[HSE06] Ga₃NbTi₄ in I4/mcm, No. 140, (101)-oriented surface, 11.2 Å film: density of electronic states g(E) within roughly 0.2 eV on either side of the Fermi level = 0.446 states/eV per atom, spin polarization near EF = 0.25 %, highest spin magnetic moment among all atomic sites = 1.369 μ_B
[PBEsol] FrK₂NbO₄ in I4̄2m, No. 121, (100)-oriented surface, 9.7 Å film: conduction band minimum below the vacuum level = 2.48 eV
[PBEsol] BaBiCu in I4₁md, No. 109: density of electronic states g(E) within roughly 0.2 eV on either side of the Fermi level = 0.124 states/eV per atom, Hill shear modulus = 25.52 GPa, Young's modulus (Voigt–Reuss–Hill average) = 64.38 GPa, C11 = 78.98 GPa, C12 = 21.70 GPa, C13 = 27.52 GPa
[r²SCAN+rVV10] BNiRh₂Sc in P4/mmm, No. 123, Ru incorporated on the Rh sublattice (RuRh), 1 in 12: density of electronic states g(E) within roughly 0.4 eV on either side of the Fermi level = 0.405 states/eV per atom
[PBEsol] ordered Cd₀.₅Hg₀.₅Se in P3m1, No. 156, neutral vacancy on the Hg sublattice (VHg) (site 2 of 3), 36-atom cell, from the pure elements: defect formation energy = 2.31 eV
[WC] RhBi2 in P21/c: density of electronic states g(E) within roughly 0.4 eV on either side of the Fermi level = 0.365 states/eV per atom
[r²SCAN+D3(BJ)] ordered GaSe₀.₇₅S₀.₂₅ in C2/m, No. 12, two-dimensional crystal, 2 layers: harmonic average of the effective mass of holes over crystal directions = 3.038 mₑ
[PBEsol] Ti8Nb in I4/mmm, (110) surface, 12.3 Å film: calculated energy band gap = 0.00 eV
[PBEsol] HfSn2S2Se4, neutral S vacancy in a sheet, 27-atom cell (remark: doubtful): conduction band minimum below the vacuum level = 5.25 eV
[HSE06] BiO₅RbSr₂ in Immm, No. 71, (100)-oriented surface, 4.2 Å film: surface energy σ = 0.58 J m-2
[HSE06] BaPbOsO6 in P312, neutral O interstitial, 27-atom cell: calculated largest gap near EF = 1.075 eV, calculated electronic gap between occupied and empty levels = 1.075 eV
[PBEsol] Cd₂In₂Li₂SeTe₅ in P1, No. 1 (remark: doubtful): total (electronic + ionic) dielectric constant = 10.9
[HSEsol+SOC] IrLa₃ in Pnma, No. 62, (100)-oriented surface, 11.0 Å film: density of electronic states g(E) within roughly 0.2 eV on either side of the Fermi level = 0.936 states/eV per atom
[evGW0@r²SCAN] CuSTl in P4/nmm, No. 129: calculated Eg (direct) = 1.024 eV
[r2SCAN] Zr3Pt2NiGe3 in Imm2: calculated energy band gap = 0.92 eV
[PBEsol] ordered Hf₀.₅Zr₀.₅N in Pmmn, No. 59, (010)-oriented surface, 6.8 Å film: E_vac − EF = 2.26 eV
[HISS] In₂ZnZr₃ in P4/mmm, No. 123, (110)-oriented surface, 8.7 Å film (remark: doubtful: it includes the strain energy of another functional's geometry): surface energy σ = 1.58 J m-2
[r2SCAN] SZr₃ in Cmcm, No. 63: density of electronic states g(E) within roughly 0.2 eV on either side of the Fermi level = 0.536 states/eV per atom
[HSE06] Ag2GeO3 in Cmc21, (100) surface, 4.8 Å film: ionisation energy = 6.42 eV
[PBEsol] ordered Sc₀.₄In₀.₆N in R3m, No. 160, neutral vacancy on the Sc sublattice (VSc) (site 2 of 2), 30-atom cell: cell spin magnetic moment = 3 μ_B, highest spin magnetic moment among all atomic sites = 0.642 μ_B
[PET-MAD-S 1.6 (machine-learned potential)] TiSe in Pnma: volume per atom = 17.5 Å^3/atom [measured: volume 17.56 Å³/atom (diffraction)]
[HSE06] CsNbTe₄Tl₂ in I4̄2m, No. 121, (001)-oriented surface, 9.0 Å film: ionisation energy = 5.76 eV
[LDA] LiNb₃O₈ in Cm, No. 8, Pb incorporated on the Li sublattice (PbLi), 1 in 4 (remark: doubtful: the moment doesn't fit the electron count, so bands are partly filled on this k-mesh): calculated largest gap near EF = 1.622 eV, calculated electronic gap between occupied and empty levels = 0.000 eV [measured: undoped LiNb3O8 (P21/c): band gap 3.89 eV (powder, optical absorption edge)]
[HSE12] tetragonal BaO₂: calculated Eg (direct) = 4.280 eV